{"compound": "W(NH3)O3", "space_group": "Pc", "method": "hybrid DFT (HSE06)", "computed minimum direct energy gap [eV]": 3.42}
{"compound": "AlF3", "space_group": "Pm-3m", "method": "DFT (r2SCAN)", "compression modulus [GPa]": 136, "measured": "AlF3 (R-3c): bulk modulus 53.06 GPa (powder, 295 K, diamond-anvil X-ray diffraction)"}
{"compound": "Rb2TeO4", "space_group": "C2/m", "method": "DFT (r2SCAN)", "compression modulus [GPa]": 28}
{"compound": "Cs2SnO3", "space_group": "Cmcm", "method": "DFT (r2SCAN)", "compression modulus [GPa]": 47}
{"compound": "HfSnO4", "space_group": "P2_12_12", "method": "r2SCAN+rVV10", "compression modulus [GPa]": 188}
{"compound": "Ba4Hf2C2O7", "space_group": "Pmma", "method": "DFT (r2SCAN)", "computed band gap [eV]": 2.81}
{"compound": "MnFeH4", "space_group": "P1", "method": "DFT (r2SCAN)", "total magnetic moment per atom [μB/atom]": 0.06}
{"compound": "Ni8Co3Mn3O16", "space_group": "C2/m", "method": "r2SCAN+U", "ΔEf [eV/atom]": -1.43}